First-principles data

As measured, Ti (P63/mmc) has a volume of 17.66 Å³/atom (diffraction). r2SCAN meta-GGA predicts that ω-titanium has an atomic volume of 17.0 Å³/atom.
DFT-LDA gives NiSbTe<sub>4</sub> (#10) (-1.6% uniaxial strain along [100]) an atomic volume of 25.9 Å³/atom.
r²SCAN+rVV10 predicts that Mo<sub>2</sub>Se<sub>7</sub>TeW<sub>2</sub> (#8) (+0.75% biaxial strain in the (100) plane) has an atomic volume of 21.6 Å³/atom.
Experiment gives Fe3Ga (Pm-3m) a volume of 12.45 Å³/atom (diffraction). revTPSS gives L12 Fe<sub>3</sub>Ga (#221) an atomic volume of 11.7 Å³/atom.
DFT (PBE) gives AlGaIn2S6 (#187) an atomic volume of 21.4 Å³/atom.
As measured, SnF2 (P212121) has a volume of 18.11 Å³/atom (diffraction). PET-MAD-S 1.6 (machine-learned potential) predicts that β-SnF2 (P212121) has an atomic volume of 18.0 Å³/atom.
CHGNet 0.3.0 (machine-learned potential) gives HfMoZrNbO8 (P2) an atomic volume of 14.2 Å³/atom.
TPSS gives InN<sub>4</sub>ScY<sub>2</sub> (#47) an atomic volume of 13.5 Å³/atom.
In the lab, MgS (Fm-3m) shows a volume of 17.61 Å³/atom (diffraction). PET-MAD-S 1.6 (machine-learned potential) predicts that MgS (magnesium sulphide) (#186) has an atomic volume of 22.7 Å³/atom.
MACE-MPA-0 (machine-learned potential) predicts that Na2CoGaO4 (P-3m1) (at 5 GPa) has an atomic volume of 10.1 Å³/atom.
Measurements on unstrained Na3PaF8 (I4/mmm) find a volume of 13.79 Å³/atom (diffraction). DFT (PBEsol) gives Na3PaF8 (I4/mmm) (+1.2% uniaxial strain along [001]) an atomic volume of 13.6 Å³/atom.
SevenNet-l3i5 (machine-learned potential) predicts that Ni<sub>2</sub>Pd (#71) (-1% biaxial strain in the (010) plane) has an atomic volume of 12.5 Å³/atom.
PET-MAD-S 1.6+D3(BJ) (machine-learned potential) gives SSeW (#164) an atomic volume of 19.3 Å³/atom.
GFN1-xTB (tight binding) predicts that GeSi<sub>3</sub> (#8) (+1% uniaxial strain along [100]) has an atomic volume of 22.6 Å³/atom.
DFT (PBEsol) predicts that GeNiPd (#129) (+3% biaxial strain in the (001) plane) has an atomic volume of 13.8 Å³/atom.
DFT (PBEsol) predicts that Cu<sub>3</sub>P<sub>4</sub>Zn<sub>3</sub> (#215) has an atomic volume of 16.2 Å³/atom.